PBE run on wurtzite AlAs (P63mc) finished: isotropic shear modulus μ (Hill approximation) = 38.64 GPa, Hill Young's modulus EH = 97.29 GPa, C11 = 124.1 GPa, C12 = 45.04 GPa, C13 = 31.38 GPa; vs lab value: AlAs (F-43m): shear modulus 42.4 GPa, Young's modulus 116 GPa
PBEsol run on B20 CoGe (P213) finished: isotropic shear modulus μ (Hill approximation) = 88.23 GPa, Hill Young's modulus EH = 228.4 GPa, C11 = 288.2 GPa, C12 = 133.4 GPa, C44 = 96.28 GPa
PBEsol run on rutile (TiO2) finished: isotropic shear modulus μ (Hill approximation) = 112.0 GPa, Hill Young's modulus EH = 288.8 GPa, ΔE relative to C2/m = 19.61 meV per atom, Hill-averaged Poisson ratio = 0.289; vs lab value: shear modulus 112.4 GPa (rutile, ultrasonic), Young's modulus 282 GPa (rutile, polycrystal, 298 K), Poisson's ratio 0.278 (rutile, single crystal, 298 K, Hill average from single-crystal constants, ultrasonic pulse)
PET-OMat-S (machine-learned potential) run on OsRu3As8 (C2/m) finished: isotropic shear modulus μ (Hill approximation) = 101.4 GPa, Hill Young's modulus EH = 249.8 GPa, Hill-averaged Poisson ratio = 0.233, longitudinal sound velocity vl (polycrystalline) = 5.759 km s⁻¹, polycrystalline shear wave velocity = 3.400 km s⁻¹, θD from elastic constants = 434.1 K
SevenNet-l3i5 (machine-learned potential) run on zincblende CdS (F-43m) finished: isotropic shear modulus μ (Hill approximation) = 15.32 GPa, Hill Young's modulus EH = 41.95 GPa, C11 = 65.21 GPa, C12 = 47.35 GPa, C44 = 21.99 GPa, Hill-averaged Poisson ratio = 0.369; vs lab value: CdS (P63mc): shear modulus 15 GPa, Young's modulus 41 GPa (polycrystal, 298 K); CdS (hexagonal, P63mc): Poisson's ratio 0.38 (293 K, polycrystal average from single-crystal data)
SevenNet-0 (machine-learned potential) run on MgZnSc4O8 (magnesium zinc scandium oxide) (F-43m) finished: isotropic shear modulus μ (Hill approximation) = 62.88 GPa, Hill Young's modulus EH = 164.1 GPa, C11 = 205.3 GPa, C12 = 107.8 GPa, C44 = 74.58 GPa, Hill-averaged Poisson ratio = 0.305
MACE-MPA-0 (machine-learned potential) run on Sn2Si3Ge5 (I-4m2) finished: isotropic shear modulus μ (Hill approximation) = 26.08 GPa, Hill Young's modulus EH = 68.52 GPa, C11 = 99.56 GPa, C12 = 35.58 GPa, C13 = 49.03 GPa, C33 = 84.59 GPa
PBE run on 6H-SiC, relaxed from P63mc finished: isotropic shear modulus μ (Hill approximation) = 184.4 GPa, Hill Young's modulus EH = 429.8 GPa, C11 = 482.7 GPa, C12 = 106.8 GPa, C13 = 53.88 GPa; vs lab value: shear modulus 183 GPa (α (mainly 6H), ceramic, pressureless sintered with B, residual graphite, density 3.163 g/cm3, ultrasonic wave speeds), Young's modulus 410 GPa (α (mainly 6H), ceramic, 99.3% dense, sintered with 3700 ppm B, minor graphite), C11 500 GPa (6H, single crystal, 298 K, mixed polytype specimen, predominantly 6H), C12 92 GPa (6H, 300 K, ultrasonic resonance), C13 52 GPa (6H)
LDA run on KYS2 (potassium yttrium sulfide) (R-3m), keeping the KBiS2 lattice finished: isotropic shear modulus μ (Hill approximation) = 28.29 GPa, Hill Young's modulus EH = 68.24 GPa, C11 = 86.56 GPa, C12 = 18.78 GPa, C13 = 18.25 GPa
PET-OMAD-S (machine-learned potential) run on In3Ga2AlN6 (Cm) finished: isotropic shear modulus μ (Hill approximation) = 71.46 GPa, Hill Young's modulus EH = 185.8 GPa
SevenNet-l3i5 (machine-learned potential) run on Ni3TlTe3 (nickel thallium telluride) (P6_3/m) finished: isotropic shear modulus μ (Hill approximation) = 8.25 GPa, Hill Young's modulus EH = 22.84 GPa, C11 = 43.03 GPa, C12 = 31.64 GPa, C13 = 21.49 GPa, C33 = 61.80 GPa
GFN1-xTB (tight binding) run on InAl2P3 (indium aluminum phosphide) (P3m1) finished: isotropic shear modulus μ (Hill approximation) = 30.97 GPa, Hill Young's modulus EH = 80.88 GPa, C11 = 114.3 GPa, C12 = 48.32 GPa, C13 = 42.62 GPa, C33 = 128.7 GPa
MACE-MPA-0 (machine-learned potential) run on ilmenite-type MgSiO3 finished: isotropic shear modulus μ (Hill approximation) = 116.6 GPa, Hill Young's modulus EH = 290.9 GPa, C11 = 412.1 GPa, C12 = 141.8 GPa, C13 = 74.75 GPa, C33 = 338.0 GPa; vs lab value: shear modulus 132 GPa (ilmenite, 298 K, Voigt-Reuss-Hill average), C11 472 GPa (ilmenite, single crystal), C12 168 GPa (ilmenite, single crystal), C13 70 GPa (ilmenite structure, 298 K), C33 368 GPa (single crystal, Brillouin spectroscopy at room conditions); MgSiO3 (phase not stated): Young's modulus 90 GPa (ceramic)
SevenNet-0 (machine-learned potential) run on FeCo2Ga intermetallic (Cmmm) finished: isotropic shear modulus μ (Hill approximation) = 42.15 GPa, Hill Young's modulus EH = 116.8 GPa, Hill-averaged Poisson ratio = 0.386, longitudinal sound velocity vl (polycrystalline) = 5.146 km s⁻¹, polycrystalline shear wave velocity = 2.217 km s⁻¹, θD from elastic constants = 327.7 K
PBE run on diamond (C) finished: isotropic shear modulus μ (Hill approximation) = 520.7 GPa, Hill Young's modulus EH = 1113 GPa, C11 = 1053 GPa, C12 = 119.0 GPa, C44 = 560.0 GPa; vs lab value: shear modulus 535 GPa (diamond, isotropic average), Young's modulus 1000 GPa (diamond, 298 K), C11 1079 GPa (cubic, single crystal), C12 125 GPa (diamond, single crystal, 298 K, adiabatic), C44 578 GPa (diamond, single crystal, 298 K, adiabatic)
PET-MAD-S 1.6 (machine-learned potential) run on wurtzite GaN (P63mc) finished: isotropic shear modulus μ (Hill approximation) = 109.4 GPa, Hill Young's modulus EH = 275.0 GPa, C11 = 348.3 GPa, C12 = 127.0 GPa, C13 = 92.00 GPa, C33 = 378.4 GPa; vs lab value: shear modulus 121 GPa (hexagonal, Voigt average of measured single-crystal stiffnesses), Young's modulus 295 GPa (nanoindentation), C11 377 GPa (wurtzite, single crystal, 300 K, ultrasound resonance), C12 145 GPa (298 K), C13 106 GPa (single crystal, 300 K), C33 398 GPa (wurtzite, single crystal, bulk)
SevenNet-l3i5 (machine-learned potential) run on AuInSe2 (gold indium selenide) (P3m1) finished: isotropic shear modulus μ (Hill approximation) = 6.44 GPa, Hill Young's modulus EH = 18.20 GPa, C11 = 71.60 GPa, C12 = 50.93 GPa, C13 = 27.10 GPa, C33 = 28.17 GPa
EAM (force field) run on Fe3CoPt2 intermetallic (P3m1) finished: isotropic shear modulus μ (Hill approximation) = 44.98 GPa, Hill Young's modulus EH = 124.2 GPa, C11 = 238.0 GPa, C12 = 172.7 GPa, C13 = 120.0 GPa, C33 = 261.5 GPa
MACE-MPA-0 (machine-learned potential) run on HfNb3N4 (Pm-3m) finished: isotropic shear modulus μ (Hill approximation) = 70.97 GPa, Hill Young's modulus EH = 197.9 GPa, C11 = 580.6 GPa, C12 = 176.9 GPa, C44 = 28.85 GPa, Hill-averaged Poisson ratio = 0.394
GFN1-xTB (tight binding) run on wurtzite CuCl (P63mc) finished: isotropic shear modulus μ (Hill approximation) = 12.29 GPa, Hill Young's modulus EH = 34.50 GPa, C11 = 75.17 GPa, C12 = 51.55 GPa, C13 = 48.34 GPa; vs lab value: CuCl (F-43m): shear modulus 8.9 GPa, Young's modulus 24.8 GPa
r2SCAN run on α-cristobalite GeO2 finished: isotropic shear modulus μ (Hill approximation) = 25.77 GPa, Hill Young's modulus EH = 54.50 GPa, C11 = 48.89 GPa, C12 = 2.52 GPa, C13 = 9.65 GPa, C33 = 43.19 GPa; vs lab value: GeO2 (amorphous, glass): Young's modulus 43.3 GPa; GeO2 (amorphous, vitreous): shear modulus 18.1 GPa (298 K)
SevenNet-0 (machine-learned potential) run on CdZn2Ga2O6 (cadmium zinc gallium oxide) (R3m) finished: isotropic shear modulus μ (Hill approximation) = 33.81 GPa, Hill Young's modulus EH = 94.05 GPa, C11 = 185.7 GPa, C12 = 131.1 GPa, C13 = 102.1 GPa, C33 = 255.7 GPa
rigid-ion Morse (force field) run on TiSiO4 (F-43m) finished: isotropic shear modulus μ (Hill approximation) = 34.39 GPa, Hill Young's modulus EH = 93.32 GPa, C11 = 132.7 GPa, C12 = 96.51 GPa, C44 = 52.79 GPa, Hill-averaged Poisson ratio = 0.357
MACE-MPA-0 (machine-learned potential) run on RuCoB2 (ruthenium cobalt boride) (P2_1/m) finished: isotropic shear modulus μ (Hill approximation) = 78.69 GPa, Hill Young's modulus EH = 218.3 GPa